Task: estimate the PET-OMat-S (machine-learned potential) result for ordered HfCuGe0.5Si0.5Sb (space group P-4m2, tetragonal).
Answer: bulk modulus B 104 GPa

Task: estimate the LDA result for Mg3PtAu2 (space group P4/mmm, tetragonal).
Answer: elastic stiffness c33 142.4 GPa, elastic stiffness c44 79.64 GPa and Poisson's ratio (Hill) 0.331

Task: estimate the r2SCAN result for LiHfPd2 (space group Fm-3m, cubic).
Answer: volume per atom 16 A^3/atom

Q: What does HSE06 give for Ag2SiS3 (space group P21/c) (+2% biaxial strain in the (001) plane)?
A: The calculated smallest direct gap is 2.735 eV.

Task: estimate the PBEsol result for Nb3C2 (space group P4/mbm, tetragonal).
Answer: formation energy -0.3 eV atom⁻¹

Q: What does r2SCAN give for ZnGaF5 (space group Immm) (+3% uniaxial strain along [100])?
A: The effective mass of electrons is 0.45 mₑ.

Task: estimate the PBEsol+DMFT result for NiAu (space group R-3m, rhombohedral).
Answer: maximum long-time d-shell magnetic moment in the paramagnetic phase 0.439 Bohr magnetons, highest instantaneous on-site magnetic moment of the d electrons 1.016 Bohr magnetons and quasi-particle mass in units of the bare band mass 3.114

Task: estimate the r2SCAN result for Al4N2PAs (space group R3m, rhombohedral) (biaxially strained by +3.6% in the (11-20) plane, cell otherwise fixed).
Answer: density of states within about 0.2 eV of the Fermi energy 0.066 states/eV per atom, strain energy per atom 33.18 meV/atom and mean biaxial stress (tension positive) 8.759 GPa

Q: What does r2SCAN+D3(BJ) give for Hf2TaSe6 (space group R-3) (-0.8% biaxial strain in the (0001) plane)?
A: The density of states within about 0.2 eV of the Fermi energy is 0.383 states/eV per atom, the strain energy per atom is 1.577 meV/atom and the mean biaxial stress (tension positive) is -1.295 GPa.

Q: What does r2SCAN give for Sc3Pd4Zn2 (space group C2/m, monoclinic)?
A: The formation energy is -0.8 eV atom⁻¹.

Task: estimate the r2SCAN result for Y3O4At (space group P4/mmm, tetragonal).
Answer: effective mass of electrons 0.77 mₑ

Q: What does PBEsol give for ordered In0.5Al3.5NP3 (space group Pmm2, orthorhombic) (uniaxially strained by +1.2% along [010])?
A: The strain energy per atom is 1.034 meV/atom and the stress along the uniaxial loading direction (positive for tension) is 1.552 GPa.

In the lab, BaTiO3 (Pm-3m) at ambient pressure shows a volume of 13.61 Å³/atom (diffraction).
Task: estimate the PBEsol result for cubic perovskite BaTiO3 (at 4 GPa).
Answer: volume per atom 12 A^3/atom

Q: What does HSEsol give for MgMnRhPt (space group F-43m, cubic)?
A: The min. optical phonon freq. at Γ (imag. as negative) is 154.3 cm-1.

Task: estimate the GAM result for ordered Mg0.25Cd0.5Zn0.25Te (space group R3m, rhombohedral) (R3m ordered phase, 30% dissimilar pairs) (remark: doubtful: it includes the strain energy of another functional's geometry).
Answer: total energy with respect to the R3m configuration with 40% unlike-atom pairs 0.497 meV/atom

Task: estimate the PBEsol result for Sr4Hg3Ga (space group Pmm2, orthorhombic).
Answer: min. optical phonon freq. at Γ (imag. as negative) 27.12 cm-1

Task: estimate the r2SCAN result for FeAs (space group I4_1md, tetragonal).
Answer: R at 589 nm 53.12 %, optical constant n at 589 nm 3.013, optical constant n at 193 nm 1.306 and extinction coefficient k at 193 nm 2.496

Q: What does PET-OMat-S (machine-learned potential) give for FeCoNi4 (space group P2_1/m, monoclinic)?
A: The Voigt–Reuss–Hill shear modulus is 93.99 GPa, the VRH-averaged elastic modulus E is 239.7 GPa, the Poisson's ratio (Hill) is 0.275, the longitudinal acoustic velocity (polycrystalline average) is 5.847 km/s, the S-wave velocity of the polycrystalline material is 3.256 km/s and the θ_D from elastic constants is 486.7 K.

Task: estimate the MACE-MPA-0 (machine-learned potential) result for Mn2Co3Sn (space group P-3m1).
Answer: min. optical phonon freq. at Γ (imag. as negative) 148.7 cm-1

Q: What does PBEsol give for Co5Al7 (space group Amm2, orthorhombic) ([100]–[010] shear strain: +4.5%)?
A: The density of states within about 0.4 eV of the Fermi energy is 0.824 states/eV per atom, the electron spin polarization in an energy window around E_F is -10.35 %, the maximum atom-resolved spin moment is 0.292 Bohr magnetons, the strain energy per atom is 8.563 meV/atom and the τ_shear is 4.872 GPa.

Task: estimate the r2SCAN+D3(BJ) result for XeF2 (space group I4/mmm, tetragonal).
Answer: effective mass of electrons 1.42 mₑ

Q: What does PBEsol give for Ta5C3Sb2 (space group R-3m, rhombohedral)?
A: The formation energy is -0.4 eV atom⁻¹.

Q: What does r2SCAN give for Pb6Cd4Se4TeS5 (space group Pm)?
A: The crystal density is 7.350 g cm⁻³, the average nearest-neighbour interatomic distance is 2.882 angstrom, the a-axis lattice constant is 7.273 angstrom, the cell parameter along the b axis is 4.175 angstrom, the lattice constant c is 17.26 angstrom and the β angle of the conventional unit cell is 98.25 deg.

Q: What does GW (G0W0@PBEsol) give for KVSe2 (space group P6_3/mmc, hexagonal)?
A: The calculated E_g is 0.6 eV.